Simulation summary

r²SCAN run on HgCd₂S₂Se in #119 (remark: without LO-TO splitting) finished: ω_max(Γ) = 275 1/cm
GGA-PBEsol run on wurtzite mercury sulfide (remark: without LO-TO splitting) finished: ω_max(Γ) = 284 1/cm; vs experiment: HgS (P3121): highest zone-centre phonon 342 cm⁻¹ (Raman and infrared spectroscopy)
MACE-MPA-0 (machine-learned potential) run on ScMn2Si2 in I4/mmm (remark: without LO-TO splitting) finished: ω_max(Γ) = 413 1/cm
GGA-PBEsol run on Ni₂CuAl in #139, -0.5% (001) biaxial strain (remark: without LO-TO splitting) finished: ω_max(Γ) = 336 1/cm
r²SCAN run on HgPb₂Cl₄ in #12, in the HgPb₂Br₄ lattice (remark: without LO-TO splitting) finished: ω_max(Γ) = 192 1/cm
r²SCAN run on KAg2 in Imma (remark: without LO-TO splitting) finished: ω_max(Γ) = 139 1/cm
SevenNet-l3i5 (machine-learned potential) run on ordered Cd₀.₂₅Zn₀.₇₅O in #160, (112̄0) plane strained biaxially by -2.4%, remaining dimensions unchanged (remark: without LO-TO splitting) finished: ω_max(Γ) = 585 1/cm
r²SCAN run on Rb₃SeO₄F in #215 (remark: without LO-TO splitting) finished: ω_max(Γ) = 857 1/cm
GGA-PBEsol run on MoN (molybdenum mononitride) in #194, +1.2% (112̄0) biaxial strain (remark: without LO-TO splitting) finished: ω_max(Γ) = 587 1/cm
MACE-MPA-0 (machine-learned potential) run on In3BN3P in P3m1, +1% biaxial strain in the (11-20) plane (remark: without LO-TO splitting) finished: ω_max(Γ) = 737 1/cm
PET-OMat-S (machine-learned potential) run on LaTi₂SnC in #123 (remark: without LO-TO splitting) finished: ω_max(Γ) = 492 1/cm
MACE-MPA-0 (machine-learned potential) run on BaCaGe2O6 in Fm-3m, on the lattice of BaSrGe2O6 (remark: without LO-TO splitting) finished: ω_max(Γ) = 659 1/cm
SOGGA run on In3Ga2AsSb4 in R3m, -1.5% uniaxial strain along [0001] (remark: without LO-TO splitting) finished: ω_max(Γ) = 242 1/cm
r²SCAN run on Al₃As₂Sb in #156 (remark: without LO-TO splitting) finished: ω_max(Γ) = 375 1/cm
r²SCAN run on MgSiAs2 in Pna21 (remark: without LO-TO splitting) finished: ω_max(Γ) = 406 1/cm
r²SCAN run on monoclinic barium carbonate in #11 (remark: without LO-TO splitting) finished: ω_max(Γ) = 1442 1/cm; vs experiment: BaCO3 (Pnma): highest zone-centre phonon 1520 cm⁻¹ (unpolarised Raman)